DFT results

[DFT-PBEsol] TaNbN (P3m1), (11-20) surface, 7.8 Å film: density of states within about 0.2 eV of the Fermi energy = 0.624 states/eV per atom
[DFT-PBEsol] Cu3InO2 (R-3m): lowest q = 0 optical phonon frequency ν_opt (minus sign if imaginary) = 74.84 cm⁻¹
[DFT-PBE] hexagonal pentatantalum trisilicide (P63/mcm), niobium dopant on a tantalum site (8-fold site), 1 in 20 (remark: doubtful: it includes the strain energy of another functional's geometry): substitution energy = -0.12 eV
[DFT (LDA)] Mg2Ca (P63/mmc): density of states within about 0.4 eV of the Fermi energy = 0.685 states/eV per atom
[optB88-vdW] WMoN2 (P63/mmc), neutral N vacancy, 32-atom cell, from the pure elements (remark: doubtful: it includes the strain energy of another functional's geometry): defect formation energy = 1.28 eV
[DFT-PBEsol] pyrite-type palladium diselenide, neutral selenium-on-palladium antisite, 24-atom cell: mean outward relaxation of the nearest neighbours around the defect = 0.145 Å, greatest distance moved by any host atom = 0.146 Å
[r2SCAN+rVV10] wurtzite AlN (P63mc), (10-10) surface, 10.8 Å film: ionization energy = 5.91 eV [experiment: AlN (P63mc): ionisation energy = 9.5 eV (air-exposed epitaxial film, unchanged after sputter and anneal, synchrotron ARUPS)]
[DFT (r2SCAN)] VTiO4 (Pmn21): calculated Eg = 0.00 eV
[LAK] WTi2Si5Ge (C2): density of states within about 0.4 eV of the Fermi energy = 0.275 states/eV per atom
[vdW-DF-C09] ordered MoSe0.5Te1.5 (P3m1), neutral tellurium vacancy (site 3 of 3), 24-atom cell, from the pure elements (remark: doubtful: it includes the strain energy of another functional's geometry): defect formation energy = 3.02 eV
[DFT-PBE] CuPt-ordered InP0.5As0.5(11-20), 8.6 Å film: ionization energy = 5.06 eV
[DFT-PBEsol] perovskite RbMnF3 (Pm-3m), Cr substituting for Mn, 1 in 8: total spin moment ms of the cell = 1 μB, maximum site-projected spin moment = 4.385 μB
[B3PW91] Cs2IBr (P4/mmm): calculated Eg = 5.22 eV
[DFT-PBEsol] ordered Cd0.5Zn0.5Te(11-20) (P3m1), 8.8 Å film: electron affinity χ = 3.57 eV
[DFT-PBEsol] IrCo2Ag (Pmmm), (110) surface, 8.5 Å film: work function Φ = 5.10 eV
[HSE06@PBE] Al2GaInS6 (Cm): calculated Eg = 2.46 eV
[DFT (LDA)] Ti4PtNi3Si4 (Pm), neutral Si vacancy (site 1 of 4), 24-atom cell, from the pure elements (remark: doubtful: it includes the strain energy of another functional's geometry): defect formation energy = 4.37 eV
[HSE06@PBE] α-trigermanium tetranitride, carbon dopant on a nitrogen site (site 4 of 4), 1 in 16: calculated max. energy gap near EF = 2.489 eV, calculated ε(lowest unoccupied) − ε(highest occupied) = 2.489 eV, total spin moment ms of the cell = 1 μB, maximum site-projected spin moment = 0.253 μB
[optB88-vdW] rhombohedral dibismuth triselenide (R-3m), ultrathin sheet, 2 layers: ionization energy = 5.81 eV
[DFT-PBEsol] calcium boride(1 1 0) (Pm-3m), 14.7 Å film: calculated Eg = 0.00 eV [experiment: bulk CaB6 (cubic hexaboride, Pm-3m): band gap = 1.15 eV (single crystal, ARPES combined with RIXS and x-ray absorption)]
[MACE-MPA-0 (machine-learned potential)] ZnHgSeTe (R3m), gallium dopant on a zinc site, 1 in 7: substitution energy = 0.49 eV
[PET-OMat-S (machine-learned potential)] Ti3Cr2N5 (C2/m), (100) surface, 12.6 Å film: specific surface energy = 2.00 J/m2
[DFT-PBE] HfZrO4 (Pmmn), (100) surface, 3.6 Å film: specific surface energy = 0.81 J/m2
[DFT (LDA)] tungsten sulfide selenide (P-6m2), phosphorus dopant on a sulfur site (site 2 of 2), 1 in 12: calculated ε(lowest unoccupied) − ε(highest occupied) = 0.000 eV